Formula; Symmetry; Case; Functional; Remark; Result; experimental value
LiAlSe2 (lithium aluminum diselenide); R-3m; -; PET-OMat-S (machine-learned potential); -; lowest Γ-point phonon frequency excluding acoustic modes (imaginary reported as negative) 97.07 cm-1; -
LiMgPtSn; F-43m; -; MACE-MPA-0 (machine-learned potential); -; "arithmetic mean of the Voigt and Reuss shear moduli 34.14 GPa; Hill-averaged Young's modulus 90.14 GPa; elastic constant C11 102.9 GPa; elastic constant C12 73.92 GPa; elastic constant C44 59.79 GPa; Hill-averaged Poisson ratio 0.320"; -
β-trisilicon tetranitride; P6_3/m; biaxial ε∥ = +2.25%, (11-20) plane; PBE+D3(BJ); -; mean atomic volume 10.8 A^3/atom; unstrained Si3N4 (P63/m): volume = 10.40 Å³/atom (295 K, diffraction)
Ba2HgH6; I4/mmm; -; LDA; -; ΔHf -0.59 eV/atom; -
chalcopyrite zinc tin diarsenide; -; under 1.5 GPa pressure; PET-OMat-S (machine-learned potential); without LO-TO splitting; highest optical phonon frequency at Γ 236 cm-1; -
Sr2ZnMoO6; Fm-3m; biaxial ε∥ = -1%, (110) plane; PBE; -; "energy difference ΔE with respect to the unstrained lattice 2.117 meV atom⁻¹; mean biaxial stress (tension positive) -2.466 GPa"; -
WTi3Si4; Pmm2; [001] axis strained uniaxially by -1.5%; r2SCAN; doubtful: the average over energy may be far from the value at the Fermi level itself, and can even change the other way; density of states N(E) averaged over approximately EF ± 0.2 eV 0.429 states/eV per atom; -
Ag5CuSn2; Pmm2; [100] axis strained uniaxially by -0.75%; PBE; -; "density of states N(E) averaged over approximately EF ± 0.2 eV 0.298 states/eV per atom; energy difference ΔE with respect to the unstrained lattice 0.367 meV atom⁻¹; longitudinal stress in uniaxial tension (+) or compression (−) -0.553 GPa"; -
pyrochlore-type lanthanum zirconium oxide; -; [110] axis strained uniaxially by -1%; PBEsol; -; "energy difference ΔE with respect to the unstrained lattice 1.103 meV atom⁻¹; longitudinal stress in uniaxial tension (+) or compression (−) -2.342 GPa"; -
Sn7Ge3Si2; P3m1; [1-100] axis strained uniaxially by -2.4%; PBE; -; "lattice constant a 4.345 Å; c lattice constant 21.78 Å; density 5.071 g/cm3; nearest-neighbor distance averaged over all atoms 2.622 Å; shortest bond length from Ge to its first coordination sphere 2.497 Å; largest Ge–ligand distance in the first coordination shell 2.700 Å"; -
Li3CuB4C4; P2/m; -; PBE; doubtful: the gap is so narrow that the bands may be inverted; electron band mass 0.19 mₑ; -
Hf2TiMoSi2; P2_1/m; -; WC; -; total magnetic moment per atom 0.09 μB per atom; -
AlBN2; P-4m2; -; GW (G₀W₀@PBE); -; calculated smallest direct gap 4.472 eV; -
BiSbSeTe2; -; ultrathin sheet; HSE06@PBE; doubtful; calculated smallest direct gap 1.709 eV; -
Ga2PBi; R3m; [0001] axis strained uniaxially by -3%; LDA; -; mean atomic volume 24.5 A^3/atom; -
RbAu (rubidium auride); Pm-3m; -; r2SCAN; -; hole conductivity effective mass (directional harmonic mean) 0.186 mₑ; -
InBr (indium monobromide); Cmcm; -; GW (G₀W₀@PBE); -; calculated smallest direct gap 2.219 eV; smallest direct gap = 2.33 eV (2 K, polarised reflection)
GeSi2; P3m1; [0001] axis strained uniaxially by -1%; r2SCAN; -; electron band mass 0.27 mₑ; -
GaP; F-43m; on the lattice of GaAs; PET-MAD-S 1.6 (machine-learned potential); -; "longitudinal sound speed in the polycrystalline material 5.397 km s⁻¹; transverse acoustic velocity vT in polycrystalline form 3.473 km s⁻¹; Debye temperature (elastic) 400.2 K"; "unstrained GaP (F-43m): longitudinal speed of sound = 6.3 km/s, transverse speed of sound = 3.75 km/s; unstrained GaP (zincblende, F-43m): Debye temperature = 445 K"
LiI (lithium iodide); Fm-3m; -3% (001) biaxial strain, out-of-plane dimension fixed; GW (G₀W₀@PBE); -; calculated VBM–CBM gap 5.84 eV; unstrained LiI (NaCl structure, Fm-3m): band gap = 6.1 eV
SiO2; P6222; -1.2% biaxial strain in the (10-10) plane; Tersoff (force field); -; "energy difference ΔE with respect to the unstrained lattice 1.934 meV atom⁻¹; mean biaxial stress (tension positive) -1.807 GPa"; -
Sr3ZrHfTiO9; Amm2; biaxial ε∥ = +0.75%, (100) plane; r2SCAN; -; "largest Ti–ligand distance in the first coordination shell 2.024 Å; strain along the (100) plane normal -0.436 %"; -
ordered MoS0.5Se1.5; -; ultrathin sheet, biaxially strained in plane by +0.75%; PBEsol; -; lowest Γ-point phonon frequency excluding acoustic modes (imaginary reported as negative) 113.9 cm-1; -
beta-indium(II) selenide; -; biaxial ε∥ = +0.8%, (0001) plane; PBE+D3; -; lowest Γ-point phonon frequency excluding acoustic modes (imaginary reported as negative) 18.96 cm-1; -